Simulation summary

When tristrontium aluminate (Sr3Al2O6) [No. 139] is calculated with r2SCAN shifted to the HSE06 gap, the RI at 589 nm (polarization ⊥ c) is 1.82 and the refractive index along the c axis at 589 nm is 1.84. Measurements on Sr3Al2O6 (phase not stated) find a refractive index of 1.728 (at 589 nm). Measurements on Sr3Al2O6 (Pa-3) find a refractive index of 1.728 (powder, at 589 nm, grain immersion).
We ran r2SCAN shifted to the HSE06 gap on the cesium uranium tungsten oxide Cs2U2W2O13 [No. 2] and found that its 589 nm refractive index for polarization 5° off the c-axis is 1.88, its refractive index for 589 nm light polarised at an angle of 21° to the a-axis is 1.92 and its 589 nm refractive index along an indicatrix axis inclined at 41° to b is 1.92.
When GeLi4O6Pt [No. 5] is calculated with r2SCAN shifted to the HSE06 gap, the index of refraction at 589 nm for light polarized perpendicular to the ab-plane is 1.98, the index of refraction for b-polarized light (589 nm) is 2.12 and the n_a(589 nm) is 2.12.
We ran r2SCAN shifted to the HSE06 gap on Ca2MgNpN4 [I4/mmm] and found that its RI at 589 nm (polarization ⊥ c) is 2.65 and its refractive index along the c axis at 589 nm is 2.66.
When BaFe3O12P3 [No. 74] is calculated with r2SCAN+U shifted to the HSE06 gap, the n_a(589 nm) is 1.92, the index of refraction for b-polarized light (589 nm) is 1.81 and the refractive index along the c axis at 589 nm is 1.86.
We ran r2SCAN shifted to the HSE06 gap on the lithium strontium beryllium oxide Li2SrBe4O6 [No. 130] and found that its RI at 589 nm (polarization ⊥ c) is 1.71 and its refractive index along the c axis at 589 nm is 1.70.
We ran r2SCAN shifted to the HSE06 gap on CsMoO3(IO3) [Pna21] and found that its n_a(589 nm) is 2.14, its index of refraction for b-polarized light (589 nm) is 2.05 and its refractive index along the c axis at 589 nm is 2.06.
When manganese(II) sulfite (MnSO3) [No. 14] is calculated with r2SCAN+U shifted to the HSE06 gap, the refractive index along the c axis at 589 nm is 1.74, the index of refraction for b-polarized light (589 nm) is 1.75 and the refractive index at 589 nm normal to the bc plane is 1.82.
When Be2GeSiAs4 [I-4] is calculated with r2SCAN shifted to the HSE06 gap, the RI at 589 nm (polarization ⊥ c) is 3.61 and the refractive index along the c axis at 589 nm is 3.58.
We ran r2SCAN shifted to the HSE06 gap on AgAlO6Si2 [No. 15] and found that its refractive index for 589 nm light polarised at an angle of 4° to the a-axis is 1.63, its index of refraction for b-polarized light (589 nm) is 1.64 and its index of refraction at 589 nm almost perpendicular to the ab-plane is 1.65.
We ran r2SCAN+rVV10 shifted to the HSE06 gap on the cesium copper uranium selenide CsCuUSe3 [No. 63] and found that its n_a(589 nm) is 2.69, its index of refraction for b-polarized light (589 nm) is 2.30 and its refractive index along the c axis at 589 nm is 2.90.
We ran r2SCAN shifted to the HSE06 gap on Ge2Li4MgS7 [No. 9] and found that its 589 nm refractive index for polarization 24° off the c-axis is 2.15, its index of refraction for b-polarized light (589 nm) is 2.15 and its refractive index for 589 nm light polarised at an angle of 28° to the a-axis is 2.17.
When MgCdPo2 [R3m] is calculated with r2SCAN+rVV10 shifted to the HSE06 gap, the RI at 589 nm (polarization ⊥ c) is 3.08 and the refractive index along the c axis at 589 nm is 3.07.
We ran r2SCAN shifted to the HSE06 gap on BiCu3S3 [P212121] and found that its n_a(589 nm) is 3.57, its index of refraction for b-polarized light (589 nm) is 3.60 and its refractive index along the c axis at 589 nm is 3.86.
We ran r2SCAN+rVV10 shifted to the HSE06 gap on the lithium silver bromide Li2AgBr3 [No. 44] and found that its n_a(589 nm) is 1.80, its index of refraction for b-polarized light (589 nm) is 1.81 and its refractive index along the c axis at 589 nm is 1.81.
When C3H12B5NO10 [No. 2] is calculated with r2SCAN+rVV10 shifted to the HSE06 gap, the refractive index for 589 nm light polarised at an angle of 45° to the a-axis is 1.52, the 589 nm refractive index for polarization 26° off the c-axis is 1.54 and the 589 nm refractive index along an indicatrix axis inclined at 29° to b is 1.56.